DFT results

Task: estimate the WC result for ZrTi2Mo (P4/mmm).
Answer: calculated electronic band gap 0.00 eV

Q: What does PBEsol+D3 give for C22H4F8O2 (P-1) (pressure: 6 GPa)?
A: The calculated electronic band gap is 1.29 eV.

Task: estimate the r2SCAN meta-GGA result for TaMoCo10 (R-3).
Answer: calculated electronic band gap 0.00 eV

Task: estimate the HISS result for W3Au (Pm-3n) (+1.6% [111] uniaxial strain, lateral dimensions fixed).
Answer: calculated electronic band gap 0.00 eV

Task: estimate the HSE06@PBE result for Ba2CdS3 (Pnma) ([100], [001] shear strain component = +3.6%).
Answer: calculated electronic band gap 3.03 eV

Q: What does r2SCAN meta-GGA give for Sc2GaAlN4 (I-4)?
A: The calculated electronic band gap is 3.20 eV.

Q: What does DD-r²SCANH give for potassium tantalate (Pm-3m)?
A: The calculated electronic band gap is 4.01 eV.
Measurements on it find a band gap of 3.5 eV (powder, diffuse reflectance).

Q: What does WC give for RbCaVI2Cl4 (C2) (moments aligned ferromagnetically) (remark: doubtful: the gap is so narrow that the bands may be crossed or inverted)?
A: The calculated electronic band gap is 0.06 eV.

Task: estimate the r2SCAN meta-GGA result for Ba2LuWO6 (I4/mmm).
Answer: calculated electronic band gap 0.00 eV

Task: estimate the DFT-LDA result for CsTlLi2Br4 (I-42m).
Answer: calculated electronic band gap 3.34 eV

Task: estimate the optPBE-vdW result for Hf4CN2 (P-1).
Answer: calculated electronic band gap 0.00 eV

Q: What does GW (G0W0@r²SCAN) give for C18H10S2 (P2_1/c)?
A: The calculated electronic band gap is 3.88 eV.

Task: estimate the DFT-LDA result for Ta3Ir4Ag (P4/mmm).
Answer: calculated electronic band gap 0.00 eV

Q: What does GW (G0W0@PBE) give for LiF2H (R-3m)?
A: The calculated electronic band gap is 12.69 eV.

Task: estimate the rev-vdW-DF2 result for SeOCl2 (P21/m) (at 1.5 GPa).
Answer: calculated electronic band gap 2.31 eV

Task: estimate the HSE06 hybrid DFT result for Mg3Pb4S3Se4 (R3m).
Answer: calculated electronic band gap 0.76 eV

Task: estimate the r²SCAN+D3(BJ) result for selenium dioxide (Pmc2_1) (pressure: 1 GPa).
Answer: calculated electronic band gap 4.13 eV

Q: What does HSE06 hybrid DFT give for MgCdPbHgSe4 (I-4)?
A: The calculated electronic band gap is 1.65 eV.

Task: estimate the DFT (PBEsol) result for Mg2Y3Sn (P-3m1) (-1.2% (0001) biaxial strain).
Answer: calculated electronic band gap 0.00 eV

Q: What does optB88-vdW give for Hf2Zr2CN3 (P3m1) (+3% biaxial strain in the (0001) plane)?
A: The calculated electronic band gap is 0.00 eV.

Task: estimate the r²SCAN0 result for Al2Ge2TeSe (P2/m).
Answer: calculated electronic band gap 2.32 eV

Q: What does AM05 give for wurtzite aluminum arsenide (+2% [0001] uniaxial strain)?
A: The calculated electronic band gap is 1.55 eV.
In the lab, unstrained AlAs (F-43m) shows a band gap of 2.16 eV (298 K).

Q: What does DD-r²SCANH give for CS14 (R-3m)?
A: The calculated electronic band gap is 4.17 eV.

Task: estimate the DFT (PBEsol) result for La3Cu3Bi4 (I-43d) (+1% [110] uniaxial strain).
Answer: calculated electronic band gap 0.26 eV

Task: estimate the DFT (PBEsol) result for magnesium orthosilicate (P-3m1).
Answer: calculated electronic band gap 4.68 eV
Experiment gives Mg2SiO4 (forsterite, olivine, Pnma) a band gap of 8.8 eV (approximate).

Task: estimate the HSE06 hybrid DFT result for PdSnS (Pca21).
Answer: calculated electronic band gap 0.36 eV

Task: estimate the TPSS result for Mg2SnZnSe4 (C2/m) (remark: doubtful: the gap is so narrow that the bands may be crossed or inverted).
Answer: calculated electronic band gap 0.07 eV

Task: estimate the HSE06+D3 result for In3GaSe4 (R3m).
Answer: calculated electronic band gap 1.22 eV

Task: estimate the GW (G0W0@HSE06) result for GaNbF8 (Cmmm).
Answer: calculated electronic band gap 8.15 eV

Task: estimate the SOGGA result for C22H24S2 (P-1) (pressure: 1.5 GPa).
Answer: calculated electronic band gap 2.58 eV

Q: What does B1WC give for La4Ga3FeO12 (P-1)?
A: The calculated electronic band gap is 2.71 eV.

Q: What does CAM-B3LYP give for Ag2BiGaS4 (I-42m)?
A: The calculated electronic band gap is 3.76 eV.